Computed values

## AuHgS (Cmcm)
optPBE-vdW results
D(E) averaged from about 0.2 eV below to about 0.2 eV above E$_F$: 0.676 states/eV per atom

## layered lithium cobaltate (R$\bar{3}$m, no. 166)
PBE0 results
calculated bandgap energy: 4.97 eV

## GdY$_3$Sc$_4$O$_{12}$ (Pm, no. 6)
HISS results
magnetic moment per atom: 0.35 μB/atom

## Ba2CuO2F2 (I4/mmm)
WC results
D(E) averaged from about 0.2 eV below to about 0.2 eV above E$_F$: 0.107 states/eV per atom

## SrAu$_3$Ga (I4mm, no. 107)
PBEsol+D3(BJ) results
remark: doubtful: it includes the strain energy of another functional's geometry
E$_{form}$: -0.51 eV atom⁻¹

## Sr$_7$Bi$_3$O$_2$ (I4/mmm, no. 139)
PBEsol results
D(E) averaged from about 0.4 eV below to about 0.4 eV above E$_F$: 0.412 states/eV per atom
polycrystalline shear modulus in the Voigt-Reuss-Hill approximation: 19.34 GPa
E$_{Hill}$: 49.30 GPa
single-crystal elastic constant C11: 72.56 GPa
single-crystal elastic constant C12: 30.13 GPa
single-crystal elastic constant C13: 28.94 GPa

## PbHg$_2$SSe$_2$ (P3m1, no. 156)
PBEsol+D3(BJ) results
calculated bandgap energy: 0.00 eV

## Ba$_4$BiI$_5$ (Immm, no. 71), sheared by +3.38% between the [010] and [001] axes
r²SCAN results
CBM effective mass: 0.44 m0

## RhCoInAl (F$\bar{4}$3m, no. 216)
HSE06 results
D(E) averaged from about 0.2 eV below to about 0.2 eV above E$_F$: 0.261 states/eV per atom
Fermi velocity averaged over the Fermi surface: 5.529 10⁵ m/s

## CsCuO (I4/mmm, no. 139)
PET-OMAD-S (machine-learned potential) results
volume: 23.7 Å³ per atom
observed: CsCuO (Ama2): volume 25.60 Å³/atom (diffraction)

## PbGe$_2$F$_6$ (C2/m, no. 12)
r²SCAN results
E$_{form}$: -2.33 eV atom⁻¹

## ordered Al$_{0.6}$In$_{0.4}$P$_{0.4}$Sb$_{0.6}$ (Cm, no. 8), in the Al$_3$In$_2$As$_2$Sb$_3$ lattice
optB88-vdW results
harmonic mean of the directional hole effective masses: 0.121 m0

## Hf$_5$N$_4$ (I4/m, no. 87)
r²SCAN results
volume: 12.7 Å³ per atom

## TaWIrNi$_5$ (Amm2, no. 38)
PET-OMat-S (machine-learned potential) results
lowest zone-center optical phonon frequency (negative if imaginary): 93.26 cm^-1

## Lu3Co2Zn (P4/mmm)
PBEsol results
v$_t$ (polycrystal): 2.176 km s⁻¹
Debye temperature from elastic constants: 276.3 K

## V$_2$CO (P6$_3$/mmc, no. 194), sheared by +1.2% between the [0001] and [1$\bar{1}$00] axes
MS-B86bl results
D(E) averaged from about 0.2 eV below to about 0.2 eV above E$_F$: 0.540 states/eV per atom